At the r2SCAN level, monoclinic PdGa5Al3O14 [Cm] shows an average volume per atom of 10.4 Å³/atom.

At the r2SCAN level, Zr3C2Bi2 [R-3m] shows an average volume per atom of 20.4 Å³/atom.

According to r2SCAN, orthorhombic ordered Ba0.5Ca0.5MgNbN3 [Pmmn] has an average volume per atom of 14.2 Å³/atom.

At the r2SCAN level, tetragonal CaZr(AsO4)(PO4) [I-4m2] shows an average volume per atom of 11.8 Å³/atom.

According to r²SCAN+U+rVV10, monoclinic AgCuO2 [C2/m] has an average volume per atom of 11.5 Å³/atom. Experimentally, AgCuO2 (R-3m) has a volume of 12.39 Å³/atom (diffraction).

According to r2SCAN, monoclinic Ir12Zn12B [Cm] has an average volume per atom of 13.7 Å³/atom.

At the r2SCAN level, monoclinic GdSc15O24 [Pm] shows an average volume per atom of 11.4 Å³/atom.

At the r2SCAN level, orthorhombic Mg6Rh [Cmcm] shows an average volume per atom of 20.2 Å³/atom.

At the r2SCAN level, tetragonal Mg11Zn4InS16 [I-42m] shows an average volume per atom of 22.3 Å³/atom.

At the r²SCAN+rVV10 level, monoclinic Ba3Zr2S7 [C2] shows an average volume per atom of 26.5 Å³/atom. When Ba3Zr2S7 (I4/mmm) is measured, the volume is 26.55 Å³/atom (295 K, diffraction).

According to r²SCANh, Fe6AlMoP8Se8 [P1] has an average volume per atom of 15.9 Å³/atom.

At the r²SCAN+rVV10 level, monoclinic AgMgSiTe3 [C2/m] shows an average volume per atom of 29.2 Å³/atom.